{"formula": "RaPb3Se4", "sg": "Cmmm", "xc": "r2SCAN+rVV10", "mean atomic volume [Å³/atom]": 31}
{"formula": "LaYCu2Ga2", "sg": "P-3m1", "xc": "DFT (r2SCAN)", "mean atomic volume [Å³/atom]": 21}
{"formula": "Cs2BaPa2O7", "sg": "I4/mmm", "xc": "DFT (r2SCAN)", "mean atomic volume [Å³/atom]": 20}
{"formula": "Zr2Nb3W", "sg": "R-3m", "xc": "DFT (r2SCAN)", "mean atomic volume [Å³/atom]": 20}
{"formula": "Rb3Mg2MnCl9", "sg": "P-3m1", "xc": "r2SCAN+U+rVV10", "mean atomic volume [Å³/atom]": 25}
{"formula": "Sm3Bi7", "sg": "Immm", "xc": "r2SCAN+rVV10", "mean atomic volume [Å³/atom]": 31}
{"formula": "Sc7As3", "sg": "P6_3mc", "xc": "DFT (r2SCAN)", "mean atomic volume [Å³/atom]": 21}
{"formula": "K2IrCl4F2", "sg": "I4/mmm", "xc": "DFT (r2SCAN)", "mean atomic volume [Å³/atom]": 23}
{"formula": "RbAmCl6", "sg": "C2/m", "xc": "r2SCAN+rVV10", "mean atomic volume [Å³/atom]": 30}
{"formula": "TlIn(SeO4)2", "sg": "C2/m", "xc": "DFT (r2SCAN)", "mean atomic volume [Å³/atom]": 17}
{"formula": "FrAcF4", "sg": "P4/mmm", "xc": "DFT (r2SCAN)", "mean atomic volume [Å³/atom]": 22}
{"formula": "Nb5Si4", "sg": "P63/mcm", "xc": "DFT (r2SCAN)", "mean atomic volume [Å³/atom]": 16}
{"formula": "Pd2Cu3Au", "sg": "Cmmm", "xc": "DFT (r2SCAN)", "mean atomic volume [Å³/atom]": 14}
{"formula": "Ag3BiCl7", "sg": "Cm", "xc": "r2SCAN+rVV10", "mean atomic volume [Å³/atom]": 26}
{"formula": "RaYCuCoO5", "sg": "P4/nmm", "xc": "r2SCAN+U", "mean atomic volume [Å³/atom]": 13}
{"formula": "DyRhIn", "sg": "P-62m", "xc": "DFT (r2SCAN)", "mean atomic volume [Å³/atom]": 21, "experiment": "volume = 20.84 Å³/atom (diffraction)"}
{"formula": "ordered Zr0.5Ti0.5Co", "sg": "Fm-3m", "xc": "DFT (r2SCAN)", "mean atomic volume [Å³/atom]": 15}
{"formula": "HfNbSe4", "sg": "P2/m", "xc": "r2SCAN+rVV10", "mean atomic volume [Å³/atom]": 24}
{"formula": "SrPt2Cu3", "sg": "P6/mmm", "xc": "DFT (r2SCAN)", "mean atomic volume [Å³/atom]": 17}
{"formula": "C30H20Cl2", "sg": "P-1", "xc": "r2SCAN+rVV10", "mean atomic volume [Å³/atom]": 10}
{"formula": "CeInOS2", "sg": "P4/nmm", "xc": "DFT (r2SCAN)", "mean atomic volume [Å³/atom]": 20, "experiment": "volume = 20.14 Å³/atom (300 K, diffraction)"}
{"formula": "Pd5ZnS", "sg": "P4/mmm", "xc": "DFT (r2SCAN)", "mean atomic volume [Å³/atom]": 15}
{"formula": "ScZrCu", "sg": "I4mm", "xc": "DFT (r2SCAN)", "mean atomic volume [Å³/atom]": 19}
{"formula": "K2CuAl3F12", "sg": "R-3m", "xc": "DFT (r2SCAN)", "mean atomic volume [Å³/atom]": 13}